formula; symmetry; case; lab value; theory; remark; result
ordered Sn0.5Ge2Si0.5N4; No. 12; (010)-plane biaxial strain: -1.2%; -; DFT (PBE); -; "directionally averaged hole effective mass (harmonic mean) 0.803 m_e; strain energy 5.328 meV/atom; mean in-plane stress σ∥ (positive = tensile) -6.258 GPa"
Cs2S3; No. 36; same cell size and shape as Cs2Se3; -; DFT (PBE); doubtful; directionally averaged hole effective mass (harmonic mean) 6.707 m_e
InGaO3 II; -; -; -; r2SCAN+rVV10; -; directionally averaged hole effective mass (harmonic mean) 1.588 m_e
ordered Sn0.25Ge0.25Si0.5O2; No. 47; (001)-plane biaxial strain: +3%; -; PW91; -; directionally averaged hole effective mass (harmonic mean) 1.528 m_e
ordered In0.5Ga0.5As0.5P0.5; No. 8; (010)-plane biaxial strain: -3%; -; DFT (PBEsol); doubtful: the gap is so narrow that the bands may be inverted; directionally averaged hole effective mass (harmonic mean) 0.103 m_e
Ge2CO6; No. 5; +3% shear deformation between [010] and [100]; -; WC; -; directionally averaged hole effective mass (harmonic mean) 3.617 m_e
ZrTi3O8; P2; +1.6% uniaxial strain along [001], other dimensions held; -; r2SCAN meta-GGA; -; "directionally averaged hole effective mass (harmonic mean) 2.001 m_e; strain energy 3.047 meV/atom; uniaxial stress (tension positive) 5.620 GPa"
Y9Sc2InN12; No. 12; +3% axial strain in the [001] direction; -; DFT (PBE); -; "directionally averaged hole effective mass (harmonic mean) 0.439 m_e; strain energy 11.36 meV/atom; uniaxial stress (tension positive) 8.740 GPa"
S; No. 152; -; -; r2SCAN meta-GGA; doubtful: it relaxed to a cell whose proportions differ from the given one's by over 8%; directionally averaged hole effective mass (harmonic mean) 1.049 m_e
HfO2; No. 29; +1.6% axial strain in the [010] direction; -; SCAN; -; directionally averaged hole effective mass (harmonic mean) 1.825 m_e
Si3Ge2Sn; P3m1; -; -; r2SCAN meta-GGA; -; directionally averaged hole effective mass (harmonic mean) 0.145 m_e
Hg6Se3TeS2; No. 3; -; -; r2SCAN meta-GGA; -; directionally averaged hole effective mass (harmonic mean) 0.858 m_e
ordered KTa0.5Nb0.5O3; No. 160; -2.25% biaxial (0001) strain at constant perpendicular cell length; -; DFT-LDA; doubtful; directionally averaged hole effective mass (harmonic mean) 1.352 m_e
2H-WSSe; -; -; -; PBE+D3(BJ); -; directionally averaged hole effective mass (harmonic mean) 0.707 m_e
8H-SiC; P63mc; -1.6% uniaxial strain along [1-100]; unstrained SiC (α, P63mc): hole mass = 1 m_e (weighted average); GFN1-xTB (tight binding); -; directionally averaged hole effective mass (harmonic mean) 0.995 m_e
SiP; -; 2D slab, under an in-plane biaxial strain of -2%; -; r2SCAN meta-GGA; -; directionally averaged hole effective mass (harmonic mean) 0.393 m_e
Pb2SnTiO6; Pmm2; +6.75% shear strain between [100] and [001]; -; r2SCAN+rVV10; doubtful; directionally averaged hole effective mass (harmonic mean) 0.714 m_e
BaPbHf2O6; No. 123; -; -; DFT (PBE); doubtful; directionally averaged hole effective mass (harmonic mean) 1.562 m_e
high quartz (SiO2); -; (10-10)-plane biaxial strain: +2.4%; -; GLLB-SC; doubtful: the differences between the cells may be largely numerical noise or rounding; directionally averaged hole effective mass (harmonic mean) 2.775 m_e
orthorhombic SiSe2; Ibam; +3% biaxial strain in the (100) plane, other dimensions held; -; GLLB-SC; -; directionally averaged hole effective mass (harmonic mean) 1.460 m_e
CaB2PtO6; No. 148; (10-10)-plane biaxial strain: +1.5%; -; DFT (PBE); doubtful; directionally averaged hole effective mass (harmonic mean) 2.365 m_e
ordered PbHf0.5Zr0.5O3; No. 160; -; -; vdW-DF-cx; doubtful; directionally averaged hole effective mass (harmonic mean) 0.943 m_e
ordered Mg0.5Cd0.5Ga2O4; No. 216; +2% axial strain along [110] at fixed cross-section; -; DFT (PBEsol); doubtful; directionally averaged hole effective mass (harmonic mean) 2.901 m_e
TiGeO4; No. 216; same cell size and shape as SiGeO4; -; PBE+U; doubtful; directionally averaged hole effective mass (harmonic mean) 2.323 m_e
ordered MoSSe0.25Te0.75; No. 6; +1% biaxial (001) strain at constant perpendicular cell length; -; PBE+D3(BJ); -; "directionally averaged hole effective mass (harmonic mean) 1.110 m_e; strain energy 2.456 meV/atom; mean in-plane stress σ∥ (positive = tensile) 2.063 GPa"
ordered Hf0.5Ti0.5O2; No. 166; -; -; DFT (PBE); -; directionally averaged hole effective mass (harmonic mean) 0.651 m_e
InGaAl2O6; R3; -; -; WC; -; directionally averaged hole effective mass (harmonic mean) 1.748 m_e
cubic CsPbBr3; -; +1.5% shear deformation between [001] and [110]; unstrained CsPbBr3 (Pnma): hole mass = 0.24 m_e (single crystal, angle-resolved photoelectron spectroscopy); DFT (PBE); -; "directionally averaged hole effective mass (harmonic mean) 0.181 m_e; strain energy 0.133 meV/atom; shearing stress (τ) 0.064 GPa"
marcasite-type FeP2; Pnnm; -; -; DFT-LDA; doubtful; directionally averaged hole effective mass (harmonic mean) 3.210 m_e
alpha-Hg2MoO4; C2/c; -; -; GLLB-SC; -; directionally averaged hole effective mass (harmonic mean) 0.658 m_e
Sb2Te3; -; 2D slab; -; DFT (PBE); doubtful; directionally averaged hole effective mass (harmonic mean) 1.077 m_e
Hf2ZrS6; P-3m1; +3% shear strain between [11-20] and [1-100]; -; PBE+D3(BJ); -; "directionally averaged hole effective mass (harmonic mean) 0.630 m_e; strain energy 3.550 meV/atom; shearing stress (τ) 1.750 GPa"